Calculated properties

- cubic Mg₄GeSiO₈ (F4̄3m), on the lattice of Mg4PbSiO8: PBE theoretical electronic band gap 3.2 eV
- hexagonal La₂AgCuSi₂ (P6̄m2), +1.6% uniaxial strain along [0001], other dimensions held: LDA theoretical electronic band gap 0.0 eV
- orthorhombic CdHgSeTe (Pmm2): PBE theoretical electronic band gap 0.0 eV
- tetragonal In₃Al₂P₅ (I4̄m2): HSE06 theoretical electronic band gap 2.1 eV; vs experimental value: In3Al2P5 (alloy, P63mc): band gap 2.23 eV (nanostructure, 300 K, photoluminescence)
- MgZn2O3 (Imm2), +5.4% shear strain between [001] and [100]: PBE theoretical electronic band gap 1.4 eV; vs experimental value: MgZn2O3 (alloy, P63mc): band gap 3.99 eV (film, optical transmission)
- trigonal ScInGa₂O₆ (P3̄m1): PBE theoretical electronic band gap 2.2 eV
- monoclinic SnSi₅N₈ (Pm), on the lattice of GeSi5N8: r2SCAN theoretical electronic band gap 3.8 eV
- monoclinic YSc₄In₃N₈ (Pm), -2% biaxial strain in the (001) plane: HSE06 theoretical electronic band gap 2.2 eV
- Zr2AlN (P63/mmc), +2.4% biaxial strain in the (0001) plane: TPSS theoretical electronic band gap 0.0 eV
- orthorhombic PbS (Immm), on the lattice of SnS: TPSS theoretical electronic band gap 0.0 eV; vs experimental value: unstrained PbS (phase not stated): band gap 0.41 eV (direct, bulk)
- tetragonal HfSnO₄ (P4̄m2): HSE06 theoretical electronic band gap 3.1 eV
- trigonal Sn₃GeSi₂ (P3m1), +1% biaxial strain in the (10-10) plane, other dimensions held: HSE03 (remark: doubtful: the gap is so narrow that the bands may be crossed or inverted) theoretical electronic band gap 0.1 eV
- beta-Sn: LDA theoretical electronic band gap 0.0 eV; vs experimental value: band gap 0 eV (a metal, no gap)
- AuGaSSe, sheet, on the lattice of InGaSSe: HSEsol theoretical electronic band gap 0.0 eV
- cubic Li₂AgSb (F4̄3m): PBEsol0 theoretical electronic band gap 1.2 eV
- rocksalt AlN: HSEsol theoretical electronic band gap 6.0 eV; vs experimental value: AlN (2H, P63mc): band gap 6.2 eV (direct)
- rhombohedral AuAg₂CuIn (R3m), at 4 GPa: r2SCAN theoretical electronic band gap 0.0 eV
- monoclinic SnGe₃Se₄ (Cm), +6.75% shear strain between [001] and [010]: PBE0 theoretical electronic band gap 0.9 eV
- rhombohedral PtNi₃In₄ (R3): LDA (VWN) theoretical electronic band gap 0.0 eV
- orthorhombic Ge₂SiC (Pmm2), +2% uniaxial strain along [010]: revPBE theoretical electronic band gap 0.0 eV
- rhombohedral Ca₃Pt₃CdPb (R3̄m): RPBE theoretical electronic band gap 0.0 eV
- monoclinic SnSi₃O₈ (C2), +3% uniaxial strain along [010]: PBE theoretical electronic band gap 3.6 eV
- Sr2Zn4TlIn (R-3m): PBE+D3 theoretical electronic band gap 0.0 eV
- GaAlSb2 (P3m1): HSE06@PBE theoretical electronic band gap 0.9 eV
- tetragonal La₃FeAl₂O₉ (P4/mmm), +2% biaxial strain in the (110) plane: PBEsol theoretical electronic band gap 0.0 eV
- PbTiO3 (Pm-3m), on the lattice of PbZrO3: LDA theoretical electronic band gap 1.6 eV
- B3 AlAs: HSE06 theoretical electronic band gap 2.2 eV; vs experimental value: band gap 2.16 eV (approximate)
- B-Ta2O5 (C2/c): BLYP theoretical electronic band gap 2.9 eV; vs experimental value: Ta2O5 (phase not stated): band gap 4.2 eV (300 K)
- orthorhombic In₄PAs₃ (Pmm2): r2SCAN theoretical electronic band gap 0.3 eV
- monoclinic SnO (C2/m): rev-vdW-DF2 theoretical electronic band gap 0.0 eV; vs experimental value: SnO (P4/nmm): band gap 0.7 eV (indirect, approximate)
- monoclinic YSc₂AlN₄ (Cm): PBEsol theoretical electronic band gap 0.3 eV
- trigonal SnGeSi (P3m1): r2SCAN theoretical electronic band gap 0.0 eV